First-principles data

Task: estimate the DFT (PBEsol) result for K2NaVO8 (I-42m).
Answer: calculated Eg 1.03 eV

Task: estimate the HSEsol result for CaO2 (Immm) (at 10 GPa).
Answer: calculated Eg 4.03 eV

Q: What does DD-r2SCANH give for open-framework Si (Si24) (Cmcm) (+1% biaxial strain in the (010) plane)?
A: The calculated Eg is 1.07 eV.
In experiments on unstrained Si (Si24, Cmcm), the band gap is 1.35 eV (quasi-direct).

Q: What does optB86b-vdW give for Hf2TiRu3Fe3Si3 (Imm2)?
A: The calculated Eg is 0.26 eV.

Task: estimate the WC result for Cd4SSe2Te (P-4m2).
Answer: calculated Eg 0.50 eV

Task: estimate the revPBE0 result for YAuOSe (P4/nmm).
Answer: calculated Eg 2.09 eV

Q: What does DFT (PBEsol) give for CsAu (Fm-3m)?
A: The calculated Eg is 1.89 eV.
In experiments on CsAu (CsCl type, Pm-3m), the optical gap is 2.6 eV (298 K).

Q: What does hybrid DFT (HSE06) give for InGa2AlAs4 (Pmm2)?
A: The calculated Eg is 1.33 eV.

Q: What does PBEsol+D3(BJ) give for AlBAs2 (P-4m2) (+0.75% biaxial strain in the (001) plane)?
A: The calculated Eg is 0.34 eV.

Q: What does DFT (r2SCAN) give for SrAg2Ge2 (I4/mmm)?
A: The calculated Eg is 0.00 eV.

Task: estimate the hybrid DFT (HSE06) result for beta-TeO3 (-2% biaxial strain in the (0001) plane).
Answer: calculated Eg 3.10 eV
Measurements on unstrained TeO3 (VF3-type rhombohedral (phase I, beta-TeO3), R-3c) find a band gap of 3.25 eV (powder).

Task: estimate the hybrid DFT (HSE06) result for TaIrPtNi (I-4m2).
Answer: calculated Eg 0.00 eV

Task: estimate the DFT (r2SCAN) result for zinc-blende GaSb (F-43m) (+1.5% shear strain between [110] and [001]).
Answer: calculated Eg 0.33 eV
Measurements on unstrained GaSb (cubic, F-43m) find a band gap of 0.7 eV (300 K).

Q: What does hybrid DFT (HSE06) give for BiPO4 (I41/a) (on the lattice of BiVO4)?
A: The calculated Eg is 4.52 eV.
When unstrained BiPO4 (phase not stated) is measured, the optical gap is 4.2 eV (Tauc-type extrapolation, hydrothermal powder, UV-Vis diffuse reflectance).

Q: What does DFT (r2SCAN) give for ordered GaP0.6Sb0.4 (R3m) (+3% biaxial strain in the (11-20) plane)?
A: The calculated Eg is 0.00 eV.

Q: What does DFT (PBEsol) give for In2GaAlAs4 (I-4) (on the lattice of In2GaAlP4)?
A: The calculated Eg is 1.04 eV.